## ordered Cd0.5Hg0.5S0.5Se0.5 (Pmm2), biaxial ε∥ = +3.6%, (001) plane
vdW-DF-cx results
volume: 27 Å³/atom

## CoRuNiSi6 (P3m1)
r2SCAN meta-GGA results
volume: 13 Å³/atom

## MoRh (R-3m), biaxial ε∥ = +1%, (0001) plane
DFT (PBE) results
volume: 15 Å³/atom

## HfC (P63mc), -1% biaxial strain in the (0001) plane
revPBE results
volume: 16 Å³/atom

## InFeNP (Pmm2), -1.5% biaxial strain in the (001) plane
DFT (PBEsol) results
volume: 15 Å³/atom

## tetragonal NbRu, 3 GPa
DFT (PBE) results
volume: 16 Å³/atom
experiment: NbRu (P4/mmm) at ambient pressure: volume = 15.21 Å³/atom (diffraction)

## Si2CO2 (I-4m2)
r2SCAN+rVV10 results
volume: 10 Å³/atom

## ordered In0.6Ga0.4P0.8As0.2 (R3m), +1.5% [0001] uniaxial strain
SevenNet-0 (machine-learned potential) results
volume: 25 Å³/atom

## NaZnAs (P4/nmm)
DFT-LDA results
volume: 19 Å³/atom

## LiBaAs (P-6m2), biaxial ε∥ = -2.4%, (0001) plane
SevenNet-l3i5 (machine-learned potential) results
volume: 27 Å³/atom

## α-Mg3Bi2 (P-3m1)
DFT-LDA results
volume: 27 Å³/atom

## zinc-blende GaP (F-43m)
DFT (PBE) results
volume: 21 Å³/atom
experiment: volume = 20.24 Å³/atom (diffraction)

## RuNi3Cu2Al4 (P3m1)
DFT (PBEsol) results
volume: 13 Å³/atom

## AlNbTe2 (P-3m1)
MACE-MPA-0 (machine-learned potential) results
volume: 24 Å³/atom

## W2MoSi6 (Fmmm), +1.5% [001] uniaxial strain
DFT (PBEsol) results
volume: 14 Å³/atom

## Mg2AuCu3 (R-3m), biaxial ε∥ = -0.75%, (0001) plane
SevenNet-l3i5 (machine-learned potential) results
volume: 16 Å³/atom